DFT results

barium disilicide in P6/mmm, ε_[112̄0] = -1%, uniaxial by PBEsol → mean atomic volume 24 Å³/atom [lab value: unstrained BaSi2 (P6/mmm): volume = 26.87 Å³/atom (diffraction)]
InAl3Sb4 in I-42m by mBEEF → mean atomic volume 31 Å³/atom
Mo₃Ru₂Ni in P6̄m2 by HSE06 → mean atomic volume 14 Å³/atom
SrCdCu₄O₆ in Pmm2 by r2SCAN → mean atomic volume 13 Å³/atom